Calculated properties

crystal	space group	case	theory	atomic volume [Å3/atom]	experimental value
ordered InP₀.₅As₀.₅	P3m1	-	HSE	27.1	-
CO2	Pa-3	at 4 GPa	r2SCAN+D3(BJ)	11.4	CO2 (Pa-3) at ambient pressure: volume = 14.82 Å³/atom (150 K, diffraction)
WAlLuO₆	P312	-	GGA-PBEsol	11.4	-
ordered MgS₀.₅Te₀.₅	R3m	-	HSE	27.7	-